DFT results

We ran PW91 on alpha-quartz silicon dioxide in P3$_2$21, No. 154 and found that its calculated minimum direct band gap is 6.215 eV. As measured, SiO2 (P42/mnm) has an optical gap of 8.75 eV (single crystal, 290 K, optical absorption threshold). When a neutral interstitial B atom in cubic titanium in Fm$\bar{3}$m, No. 225 (supercell of 27 atoms) is calculated with LDA, the D(E) averaged from about 0.4 eV below to about 0.4 eV above E$_F$ is 1.475 states/eV per atom. When a 2D sheet of rhombohedral Be$_2$PI in R3m, No. 160 (1-layer) is calculated with r2SCAN+D3(BJ)-ATM, the calculated minimum direct band gap is 3.103 eV. When a (11$\bar{2}$0)-oriented surface of rhombohedral bismuth (d$_{slab}$ = 9.2 Å) is calculated with PBE, the work function Φ is 4.01 eV. Experiment gives Bi (R-3m) a work function of 4.22 eV (relatively uncertain value, photoemission). When NbWS3Se in Cm is calculated with PBE+D3(BJ), the a is 24.94 angstrom, the lattice parameter b is 3.264 angstrom, the lattice parameter c is 5.660 angstrom, the calculated density is 6.677 g/cc, the average nearest-neighbor distance is 2.439 angstrom and the lattice parameter β (conventional cell) is 102.7 degrees. When orthorhombic GaAl$_4$P$_5$ in Imm2, No. 44 is calculated with PBE+D3(BJ) (remark: doubtful), the electron band mass is 0.33 m0. We ran PBEsol on NbMoAl10 in R-3 and found that its D(E) averaged from about 0.4 eV below to about 0.4 eV above E$_F$ is 0.231 states/eV per atom. When cubic Mg$_3$CdO$_4$ in Pm$\bar{3}$m, No. 221 is calculated with PBE, the volume per atom is 11.0 Å³ per atom.